Simulation summary

Be$_2$GaGe$_2$N$_5$ [Cmc2$_1$, no. 36] by HSEsol => calculated E$_g$ (direct) 3.84 eV, calculated fundamental gap including spin–orbit effects 3.85 eV, crystallographic density D$_x$ 5.33 g/cm³, formation energy with respect to competing phases 35 meV atom⁻¹
SnS [P2/c, no. 13] by r²SCAN+rVV10 => calculated E$_g$ (direct) 1.23 eV [lab value: SnS (Pnma): smallest direct gap = 1.23 eV (20 K, photoreflectance)]
CuC$_2$N$_3$ [Cmcm, no. 63] by HSE06 => calculated E$_g$ (direct) 3.62 eV
YWN$_3$ [Pnma, no. 62] by HSE06 => calculated E$_g$ (direct) 3.19 eV, calculated fundamental gap including spin–orbit effects 3.11 eV, crystallographic density D$_x$ 7.09 g/cm³, formation energy with respect to competing phases -119 meV atom⁻¹
In$_3$Ga$_2$As$_5$ [R3m, no. 160] by HSE06 => calculated E$_g$ (direct) 0.41 eV, calculated fundamental gap including spin–orbit effects 0.29 eV
Gd$_2$V$_2$O$_2$Se$_3$ [C2/m, no. 12] by HSE06 => calculated E$_g$ (direct) 2.52 eV, calculated fundamental gap including spin–orbit effects 2.44 eV
Rb2Hf3Te7 [P63/m] by HSE06 => calculated E$_g$ (direct) 1.32 eV
Cs3Li2MgPSeS [Pmn21] by HSE06 => calculated E$_g$ (direct) 2.44 eV, calculated fundamental gap including spin–orbit effects 2.42 eV
CsDyO$_2$ [P6$_3$/mmc, no. 194] by HSE06 (remark: 4f levels left out) => calculated E$_g$ (direct) 4.43 eV, calculated fundamental gap including spin–orbit effects 4.16 eV
Mg$_2$CdTe$_3$ [Cc, no. 9] by HSE06 => calculated E$_g$ (direct) 2.71 eV
Ra2CdO3 [C2/c] by HSE06 => calculated E$_g$ (direct) 2.97 eV, calculated fundamental gap including spin–orbit effects 2.93 eV
YSc$_3$S$_6$ [Ia$\bar{3}$, no. 206] by HSE06 => calculated E$_g$ (direct) 2.56 eV, calculated fundamental gap including spin–orbit effects 2.54 eV
NaAlGe [R$\bar{3}$m, no. 166] by HSE06 => calculated E$_g$ (direct) 0.21 eV, calculated fundamental gap including spin–orbit effects 0.13 eV
In$_4$TeSe$_3$ [P3m1, no. 156] by HSE06 => calculated E$_g$ (direct) 0.76 eV, calculated fundamental gap including spin–orbit effects 0.68 eV
RhAsSe [P2$_1$3, no. 198] by HSE06 => calculated E$_g$ (direct) 1.96 eV, calculated fundamental gap including spin–orbit effects 1.51 eV
CaSn$_2$Ge(SO$_4$)$_6$ [R3, no. 146] by r²SCANh => calculated E$_g$ (direct) 4.25 eV, calculated fundamental gap including spin–orbit effects 4.20 eV, crystallographic density D$_x$ 3.00 g/cm³, formation energy with respect to competing phases 23 meV atom⁻¹
LiSrP [P4/nmm] by HSE06 => calculated E$_g$ (direct) 1.53 eV, crystallographic density D$_x$ 3.22 g/cm³
BaClF [Pnma] by HSE06 => calculated E$_g$ (direct) 7.18 eV
CuInZrS$_3$ [Pnma, no. 62] by HSE06 => calculated E$_g$ (direct) 1.11 eV, calculated fundamental gap including spin–orbit effects 1.10 eV
CdTiO$_3$ [R3c, no. 161] by r²SCAN => calculated E$_g$ (direct) 3.08 eV [lab value: CdTiO3 (Pnma): band gap = 2.8 eV (powder, diffuse reflectance)]
CsNi$_2$Te$_3$ [R$\bar{3}$m, no. 166] by HSE06 => calculated E$_g$ (direct) 0.57 eV, calculated fundamental gap including spin–orbit effects 0.50 eV
GaAl$_2$Si$_2$As$_3$ [Pmn2$_1$, no. 31] by HSE06 => calculated E$_g$ (direct) 1.64 eV
NaInS$_2$ [R$\bar{3}$m, no. 166] by HSE06 => calculated E$_g$ (direct) 3.03 eV, calculated fundamental gap including spin–orbit effects 2.80 eV [lab value: band gap = 2.3 eV]
PbAsO$_2$Cl [P2$_1$2$_1$2$_1$, no. 19] by HSE06 => calculated E$_g$ (direct) 4.48 eV, calculated fundamental gap including spin–orbit effects 3.93 eV
LiAl(CO3)2 [R-3] by HSE06 => calculated E$_g$ (direct) 7.35 eV
BaAl$_2$Si$_2$O$_8$ [P$\bar{3}$, no. 147] by HSE06 => calculated E$_g$ (direct) 6.89 eV
YSb$_3$O$_6$ [R$\bar{3}$, no. 148] by HSE06 => calculated E$_g$ (direct) 3.80 eV, calculated fundamental gap including spin–orbit effects 3.67 eV, crystallographic density D$_x$ 5.48 g/cm³, formation energy with respect to competing phases 123 meV atom⁻¹
K$_2$SeS$_4$ [C2/m, no. 12] by HSE06+D3 => calculated E$_g$ (direct) 1.65 eV, calculated fundamental gap including spin–orbit effects 1.65 eV, crystallographic density D$_x$ 2.57 g/cm³, formation energy with respect to competing phases 19 meV atom⁻¹
Sc$_4$C$_3$ [I$\bar{4}$3d, no. 220] by HSE06 => calculated E$_g$ (direct) 1.01 eV
Nb$_3$VO$_{10}$ [Imm2, no. 44] by r²SCAN => calculated E$_g$ (direct) 2.31 eV
FeSi-type RuSi [P213] by HSE06 => calculated E$_g$ (direct) 0.87 eV [lab value: band gap = 0.31 eV (activated resistivity)]
NaInSeS [R3m] by HSE06 => calculated E$_g$ (direct) 2.28 eV, calculated fundamental gap including spin–orbit effects 1.95 eV